{"formula": "La3NbO7 (lanthanum niobium oxide)", "sg": "Cmcm, #63", "xc": "HSE06", "length of lattice vector a [angstrom]": 11.13, "lattice parameter b [angstrom]": 7.575, "cell length c [angstrom]": 7.769, "experimental value": "a = 11.176, b = 7.639, c = 7.761 Å (polycrystal, X-ray diffraction, on the paper's own axes)"}
{"formula": "V2MoAl intermetallic", "sg": "Ama2, #40", "xc": "BEEF-vdW", "formation energy per atom [eV atom⁻¹]": -0.2}
{"formula": "Ti2InS (titanium indium sulfide)", "sg": "R3m, #160", "case": "O(i) (q = 0), relative to the pure elements, supercell of 28 atoms", "xc": "r2SCAN+D3(BJ)-ATM", "defect formation enthalpy ΔHf [eV]": -3.2}
{"formula": "Zr6RhSn intermetallic", "sg": "Pm-3, #200", "case": "Zr(Sn) (q = 0), relative to the pure elements, supercell of 32 atoms", "xc": "r2SCAN+SOC", "defect formation enthalpy ΔHf [eV]": 2.1}
{"formula": "FrAt", "sg": "Pm-3m", "case": "neutral At vacancy, 32-atom cell", "xc": "PBEsol", "remark": "doubtful: the moment doesn't fit the electron count, so bands are partly filled on this k-mesh", "M_tot per cell [Bohr magnetons]": 0.755, "largest single-site spin moment (m_max) [Bohr magnetons]": 0.007}
{"formula": "V4Pt intermetallic", "sg": "R-3m, #166", "xc": "r2SCAN", "length of lattice vector a [angstrom]": 4.235, "cell length c [angstrom]": 13.05, "mass density [g cm⁻³]": 9.805, "⟨dNN⟩ [angstrom]": 2.520, "minimum atomic pair distance r_min [angstrom]": 2.427}
{"formula": "HfWZn4 intermetallic", "sg": "F-43m, #216", "xc": "MS0", "remark": "doubtful: the average over energy may be far from the value at the Fermi level itself, and can even change the other way", "electronic DOS in a window of about ±0.4 eV centered on the Fermi energy [states/eV per atom]": 0.638}
{"formula": "LaCuAuGe2 (lanthanum copper gold germanide)", "sg": "I-4m2, #119", "case": "(100) slab, 6.4-Å-thick slab", "xc": "r2SCAN+rVV10+SOC", "γ_surf [J/m2]": 1.5}